Computed values

We ran GFN1-xTB (tight binding) on Ge3C (space group P3m1) (-0.8% biaxial strain in the (0001) plane) and found that its average volume per atom is 18 Å3/atom.
We ran PET-OMat-S (machine-learned potential) on Tl3PBr6 (space group Fm-3m) (at 0.5 GPa) and found that its average volume per atom is 35 Å3/atom.
When Ruddlesden–Popper Li2SrNb2O7 (space group Cmcm) (-1.5% biaxial strain parallel to (001)) is calculated with DFT-PBE, the average volume per atom is 12 Å3/atom. In the lab, unstrained Li2SrNb2O7 (Cmcm) shows a volume of 11.74 Å³/atom (diffraction).
When Tl2Ba2CuO6 (Tl-2201) (space group I4/mmm) (-0.5% [001] uniaxial strain) is calculated with DFT-PBEsol, the average volume per atom is 16 Å3/atom. In the lab, unstrained Tl2Ba2CuO6 (Cmce) shows a volume of 15.87 Å³/atom (diffraction).